Simulation summary

Calculations on SbS2 (space group C2/m) with rev-vdW-DF2 yield a volume of 23.3 Å³ per atom.
With r²SCAN+D3(BJ), we obtain for C18H14O2Se2 (space group P-1) (under biaxial strain of +1.5% in the (010) plane) (remark: doubtful) a hole mass (harmonic mean over directions) of 1.695 m_e.
Calculations on an atomically thin sheet of CdSnSeTe (ε_biax = +1% in plane) with PET-OMat-S (machine-learned potential) (remark: without LO-TO splitting) yield a top optical phonon of 158 cm⁻¹.
Calculations on AlAsO4 (space group Cmcm) with HSE06 yield a volume of 10.6 Å³ per atom. When AlAsO4 (P3121) is measured, the volume is 13.61 Å³/atom (173 K, diffraction).
Calculations on Ni3Cu2 (space group R-3m) with PBEsol yield an energy of formation of 0.01 eV per atom.
Calculations on UNi4Zn (space group F-43m) (under biaxial strain of +2.4% in the (001) plane) with HSE06 yield a calculated band gap of 0.00 eV.
With rev-vdW-DF2, we obtain for GaBiS (space group C2/m) (under biaxial strain of +1% in the (100) plane) a volume of 27.3 Å³ per atom.
With MACE-MPA-0 (machine-learned potential), we obtain for Sc3CoAu2 (space group P4/mmm) (remark: without LO-TO splitting) a top optical phonon of 226 cm⁻¹.
With HSE06+D3, we obtain for chloranil (C6Cl4O2) (under biaxial strain of +1.5% in the (001) plane) a volume of 18.0 Å³ per atom. Experiment gives unstrained C6Cl4O2 (P21/c) a volume of 16.71 Å³/atom (123 K, diffraction).
Calculations on PtCu4Ni2 (space group P-1) with PET-OMat-S (machine-learned potential) yield an energy of formation of -0.05 eV per atom.
With HSE06+D3, we obtain for C4Cl4S3 (space group P-1) (at 3 GPa) a volume of 18.2 Å³ per atom. Experiment gives C4Cl4S3 (P-1) at ambient pressure a volume of 21.18 Å³/atom (180 K, diffraction).
Calculations on GaMnIr2 (space group P4/mmm) (spin spiral with a rotation angle of 120°) with PBEsol yield a mean distance to the nearest neighbour of 2.604 Å.